Computed values

CaCu5-type lanthanum pentanickel by vdW-DF2 => cell parameter a 5.150 angstrom, lattice constant c 4.088 angstrom; vs experiment: a = 5.018 Å (X-ray diffraction)
alpha-VIr (Cmmm) by LAK => cell parameter a 5.799 angstrom, unit cell dimension b 6.808 angstrom, lattice constant c 2.842 angstrom; vs experiment: a = 5.791, b = 6.756, c = 2.796 Å (diffraction, on the paper's own axes)